Calculated properties

crystal & symmetry & system & method & remark & result & observed \\
\hline
cubic Ag$_{3}$SO$_{4}$F & P$\bar{4}$3m & -1% uniaxial strain along [110] & DD-RSH-CAM & - & calculated direct band gap 6.041 eV & - \\
orthorhombic Cs$_{2}$SnSb$_{2}$ & Ibam & - & LAK & doubtful: it includes the strain energy of another functional's geometry & ΔH$_{f}$ -0.48 eV/atom & - \\
RbMgAsBr5Cl & P1 & - & DFT (PBEsol) & - & cell volume per atom 33.5 Å3/atom & - \\
tetragonal BaGaAlSe$_{4}$ & P4/nbm & - & rVV10 & without LO-TO splitting & highest phonon wavenumber at q = 0 (without LO–TO splitting) 368 cm^-1 & - \\
rhombohedral PbBrI & R$\bar{3}$m & -1% biaxial strain in the (0001) plane & r²SCAN+D3(BJ) & - & cell volume per atom 38.8 Å3/atom & - \\
NaScS2 & P-3m1 & - & HSE06 hybrid DFT & doubtful: it includes the strain energy of another functional's geometry & ΔH$_{f}$ -1.90 eV/atom & - \\
cubic Cs$_{2}$VMnF$_{6}$ & Fm$\bar{3}$m & - & r2SCAN meta-GGA & doubtful: two programs disagree under PBEsol & CBM effective mass 8.56 m_e & - \\
tetragonal InBiV$_{2}$O$_{8}$ & I$\bar{4}$m2 & - & r2SCAN meta-GGA & - & cell volume per atom 13.2 Å3/atom & - \\
15R-zinc sulphide & - & -4.5% uniaxial strain along [1-100] & HSE06 hybrid DFT & - & calculated direct band gap 3.296 eV & unstrained ZnS (zincblende, F-43m): band gap = 3.8 eV (direct) \\
tetragonal FeMo$_{5}$Ge$_{2}$ & P$\bar{4}$m2 & - & r2SCAN meta-GGA & doubtful: two programs disagree under PBEsol & mean density of states in a window of roughly ±0.4 eV centred on E$_{F}$ 0.576 states/eV per atom & - \\
orthorhombic Zn$_{4}$SSe$_{2}$Te & Amm2 & - & DFT (PBEsol) & - & harmonic average of the effective mass of holes over crystal directions 0.216 m_e; Hill-averaged shear modulus G$_{H}$ 28.21 GPa; E$_{Hill}$ 73.55 GPa; isotropic Poisson ratio (VRH) 0.304; longitudinal acoustic velocity (polycrystalline average) 4.366 km/s & - \\
tetragonal Ti$_{5}$Ru & P4/mmm & - & HSE06 hybrid DFT & - & bulk elastic modulus 144 GPa & - \\
monoclinic In$_{3}$AlAs$_{4}$ & Pm & - & r2SCAN meta-GGA & - & cell volume per atom 26.9 Å3/atom & - \\
Li2PdF3Cl & Amm2 & - & HISS & - & CBM effective mass 0.93 m_e & - \\
trigonal Nb$_{3}$Se$_{2}$Te$_{4}$ & P3m1 & at 2 GPa & r²SCAN+rVV10 & without LO-TO splitting & highest phonon wavenumber at q = 0 (without LO–TO splitting) 286 cm^-1 & - \\
orthorhombic yttrium tantalate & Cmc2$_{1}$ & - & DFT (PBEsol) & - & ΔH$_{f}$ -3.29 eV/atom & YTaO4 (M' monoclinic, P2/c): formation enthalpy = -2067 kJ/mol, or -3.571 eV/atom (powder, 298 K, oxide melt solution calorimetry with literature oxide enthalpies) \\
LaCuAl6 & P4/mmm & - & PET-MAD-S 1.6 (machine-learned potential) & - & cell volume per atom 19.1 Å3/atom & - \\
trigonal Mo$_{2}$Al & P$\bar{3}$m1 & - & PBEsol+DMFT & - & largest long-lived d-shell local moment in the paramagnetic state 0.090 μ_B; largest instantaneous d-shell moment m$_{inst}$ 1.729 μ_B; ratio of the quasiparticle effective mass to the band mass 1.099 & - \\
1T-NbS2 & P-3m1 & - & GFN1-xTB (tight binding) & doubtful: it relaxed to a cell whose proportions differ from the given one's by over 8% & mean density of states in a window of roughly ±0.4 eV centred on E$_{F}$ 0.942 states/eV per atom; highest zone-center phonon frequency of the computed cell 354.9 cm^-1 & - \\
VRuCoSi3 & R3m & -2% biaxial strain in the (0001) plane & SevenNet-0 (machine-learned potential) & - & softest optical mode frequency at q = 0 (negative if unstable) 89.59 cm^-1 & - \\
MnFe2Si & Fm-3m & +2.4% shear strain between [110] and [001] & MS2 & - & net spin moment 0.75 μB/atom & unstrained MnFe2Si (Fm-3m): saturation moment per atom = 0.625 μB (isothermal magnetization at 100 K) \\
monoclinic BaSr$_{5}$SSe$_{3}$Te$_{2}$ & Cm & - & DFT (PBEsol) & - & cell volume per atom 32.1 Å3/atom & - \\
orthorhombic ScAl$_{2}$N$_{3}$ & Imm2 & - & mTASK & - & CBM effective mass 0.53 m_e & - \\
RhPd2In3 & P4/mmm & - & PET-MAD-S 1.6 (machine-learned potential) & - & softest optical mode frequency at q = 0 (negative if unstable) 69.33 cm^-1 & - \\